When NaSbO3 (ilmenite, R-3) is measured, the band gap is 3.6 eV. Within HSE03, NaSbO3 (space group Pm-3m) is found to have a calculated direct band gap of 2.159 eV.
Within DFT (PBEsol), IrRe₃ (space group I4/mmm, #139) ((001)-plane biaxial strain: +2%, cell clamped out of plane) is found to have a density of states N(E) averaged over approximately E_F ± 0.2 eV of 0.799 states/eV per atom, a mean Fermi speed of 5.428 10⁵ m/s, a ΔE vs. the undeformed cell of 31.59 meV/atom and an average in-plane normal stress (+ tensile, − compressive) of 16.62 GPa.
Within PET-MAD-S 1.6 (machine-learned potential), In₃PSb₂ (space group P3m1, #156) (remark: without LO-TO splitting) is found to have a maximum zone-center phonon frequency (no LO-TO splitting) of 298 cm^-1.
Within DFT (PBEsol), Cu₂BaSe₂ (space group I4/mmm, #139) is found to have an isotropic shear modulus μ (Hill approximation) of 24.49 GPa, a Young's modulus E in the Hill approximation of 65.31 GPa, a stiffness matrix element C11 of 121.9 GPa, a stiffness matrix element C12 of 26.44 GPa and a stiffness matrix element C13 of 47.30 GPa.
Within DFT (PBEsol), TlFe₃Te₃ (space group P6₃/m, #176) ([0001] axis strained uniaxially by -1%) is found to have a magnetic moment per atom of 0.9 μB per atom.
Within MACE-MPA-0 (machine-learned potential), Ga₂BiLaO₆ (space group R32, #155) is found to have an E_form of -2.2 eV/atom.
Within MACE-MPA-0 (machine-learned potential), rutile-type SiO₂ is found to have an energy per atom referenced to the P43212 structure of 205.8 meV/atom.
As measured, unstrained PtZn (P4/mmm) has a = 2.864, c = 3.51 Å (diffraction). L10 PtZn (space group P4/mmm) (-0.5% biaxial strain in the (001) plane) was studied in DFT (PBE), where its a equals 2.864 Å, its unit-cell edge length c equals 3.541 Å, its ρ equals 14.89 g cm⁻³, its mean nearest-neighbor separation equals 2.690 Å, its distance from platinum to the closest atom in its first coordination shell equals 2.690 Å and its distance from Pt to its farthest first-shell neighbor equals 2.864 Å.
Within DFT (PBEsol), pyrochlore Cd₂Sb₂O₇ is found to have an electron effective mass m* of 0.19 m0.
Within revPBE, ZrHf₃S₈ (space group Pmm2, #25) is found to have a reciprocal of the direction-averaged inverse hole effective mass of 0.369 m0.
Within r2SCAN meta-GGA, GeSi₂O₆ (space group C222, #21) is found to have a calculated direct band gap of 5.375 eV.
spinel CdY₂S₄ (space group Fd-3m, #227) ((001)-plane biaxial strain: +3%, cell clamped out of plane) was studied in PET-OMat-S (machine-learned potential), where its ΔE vs. the undeformed cell equals 18.29 meV/atom and its average in-plane normal stress (+ tensile, − compressive) equals 3.564 GPa.
Within r²SCAN+D3(BJ), ZrHf₂S₅Se (space group P3m1, #156) is found to have an electron effective mass m* of 0.71 m0.
Zn₄SeTe₃ (space group R3m, #160) ([0001] axis strained by +1.5%, remaining dimensions unchanged) was studied in DFT (PBE), where its mean nearest-neighbor separation equals 2.614 Å, its distance from zinc to the closest atom in its first coordination shell equals 2.508 Å and its distance from Zn to its farthest first-shell neighbor equals 2.702 Å.
InAl3N4 (space group Cm) (+3% uniaxial strain along [010]) was studied in DFT (PBEsol), where its reciprocal of the direction-averaged inverse hole effective mass equals 1.082 m0, its ΔE vs. the undeformed cell equals 7.947 meV/atom and its uniaxial stress σ (positive in tension) equals 7.292 GPa.
Zn₄MgO₅ (space group R3m, #160) (+1% (0001) biaxial strain) was studied in rigid-ion Morse (force field), where its ΔE vs. the undeformed cell equals 1.795 meV/atom and its average in-plane normal stress (+ tensile, − compressive) equals 2.425 GPa.